First-principles data

Compound; Symmetry; System; Theory; Energy above the Pourbaix hull at pH = 7 and E = 1.23 V [eV/atom]; Proportion of atoms other than O and H forming aqueous or gaseous species at 1.23 V and pH 7 [%]; Volume of oxygen-bearing solid decomposition products relative to the original volume at 1.23 V and pH 7
Pt2InTe3; P-3m1; pH: 7; a Pourbaix diagram (r²SCAN, with tabulated energies of ions and oxides); 2.54; 50; 0.6
L10 CrPt; P4/mmm; pH: 7; a Pourbaix diagram (r²SCAN, with tabulated energies of ions and oxides); 3.14; 50; 1.1
Y4SbSe3; I4/mmm; pH: 7; a Pourbaix diagram (r²SCAN, with tabulated energies of ions and oxides); 5.00; 75; 0.4
Cu3In; P63/mmc; pH: 7; a Pourbaix diagram (r²SCAN, with tabulated energies of ions and oxides); 2.10; 0.00; 2.3
Y2O2(O2); C2/m; pH: 7; a Pourbaix diagram (r²SCAN, with tabulated energies of ions and oxides); 0.18; 100; 0.0